First-principles data

At the PBEsol level, InGaAl2N4 (space group P3m1) (+1% biaxial strain in the (11-20) plane) shows a volume of 12 Å^3/atom.
According to PET-OMat-S (machine-learned potential), tetragonal PtFe₂Ru (space group P4/mmm, No. 123) (-0.5% (001) biaxial strain) has a volume of 13 Å^3/atom.
At the PBEsol level, monoclinic ordered In₀.₇₅Al₀.₂₅N (space group Cm, No. 8) shows a volume of 14 Å^3/atom.
At the PET-MAD-S 1.6+D3(BJ) (machine-learned potential) level, rhombohedral LiScF₄ (space group R3̄m, No. 166) shows a volume of 11 Å^3/atom.
According to r2SCAN, rhombohedral GaInPSb (space group R3m, No. 160) has a volume of 27 Å^3/atom.
At the PET-OMat-S (machine-learned potential) level, trigonal AuIn₂Sb₃ (space group P3̄m1, No. 164) shows a volume of 27 Å^3/atom.
At the RPBE level, orthorhombic AlGa₂PAs₂ (space group Imm2, No. 44) (-1% (001) biaxial strain) shows a volume of 23 Å^3/atom.
According to PBE, monoclinic GaAlCdS₄ (space group P2, No. 3) (uniaxial strain ∥ [100]: +1%) has a volume of 23 Å^3/atom.
According to MACE-MPA-0 (machine-learned potential), Zr2Mo5CrN8 (space group P2/m) (at 9 GPa) has a volume of 10 Å^3/atom.
At the PBE level, cubic Ni₂IrFe (space group Fm3̄m, No. 225) (remark: doubtful) shows a volume of 12 Å^3/atom.
According to optB88-vdW, tetragonal AlIn₂PSb₂ (space group I4̄m2, No. 119) has a volume of 31 Å^3/atom.
At the MACE-MPA-0 (machine-learned potential) level, hexagonal Al₅Cr (space group P6₃22, No. 182) (+0.75% (0001) biaxial strain) shows a volume of 15 Å^3/atom.
At the LDA level, Ge3Si3C2 (space group P3m1) shows a volume of 17 Å^3/atom.
According to PBE, MgScSe2I (space group P2/m) has a volume of 29 Å^3/atom.
According to PBE, trigonal GeCSi₂O₈ (space group P3, No. 143) (at 10 GPa) has a volume of 12 Å^3/atom.
At the PBE level, tetragonal NbTaNa₂O₆ (space group P4/m, No. 83) (+1% (001) biaxial strain) shows a volume of 12 Å^3/atom.
According to MACE-MPA-0 (machine-learned potential), SiO2 (space group P6422) has a volume of 14 Å^3/atom. Experimentally, it has a volume of 13.23 Å³/atom (diffraction).
At the rev-vdW-DF2 level, trigonal HfSeTe (space group P3m1, No. 156) shows a volume of 28 Å^3/atom.
At the PET-OMat-S (machine-learned potential) level, TiSiO4 (space group Cmmm) (-1% biaxial strain in the (001) plane) shows a volume of 9 Å^3/atom.
According to PET-OMat-S (machine-learned potential), trigonal InBAs₂ (space group P3m1, No. 156) has a volume of 21 Å^3/atom.
At the LDA level, MgIn2Se4 (space group I-42d) shows a volume of 25 Å^3/atom.
At the r2SCAN level, tetragonal PbZnO₂ (space group P4mm, No. 99) shows a volume of 17 Å^3/atom.
At the MS2 level, CsCl (space group Pm-3m) (-3% biaxial strain in the (110) plane) shows a volume of 34 Å^3/atom. Measurements on unstrained CsCl (Pm-3m) find a volume of 34.84 Å³/atom (diffraction).
At the PBE level, orthorhombic CoMoB (space group Pnma, No. 62) (+1% (010) biaxial strain) shows a volume of 10 Å^3/atom. Measurements on unstrained CoMoB (Pnma) find a volume of 10.39 Å³/atom (diffraction).
At the GFN1-xTB (tight binding) level, tetragonal AlGa₆InN₈ (space group P4̄2m, No. 111) shows a volume of 13 Å^3/atom.
According to PBEsol, trigonal CrRe₂ (space group P3̄m1, No. 164) (-1.2% (101̄0) biaxial strain) has a volume of 14 Å^3/atom.
At the PBEsol level, monoclinic Al₃GaZn₆O₁₂ (space group Cm, No. 8) (+2% (001) biaxial strain) shows a volume of 11 Å^3/atom.
According to PBE+D3(BJ), rhombohedral ordered In₀.₅Ga₀.₅S (space group R3m, No. 160) has a volume of 24 Å^3/atom.
At the rigid-ion Morse (force field) level, NiSc2SnO6 (space group P-6m2) (remark: doubtful: it relaxed to a cell whose proportions differ from the given one's by over 8%) shows a volume of 12 Å^3/atom.
According to PBE, CuAu-ordered InGaP2 (space group P-4m2) (-2% biaxial strain in the (001) plane) has a volume of 23 Å^3/atom.
According to PET-OMat-S+D3(BJ) (machine-learned potential), Cd2AsI (space group P3m1) has a volume of 33 Å^3/atom.
According to LDA, cubic Cr₂ZnSe₄ (space group Fd3̄m, No. 227) has a volume of 20 Å^3/atom.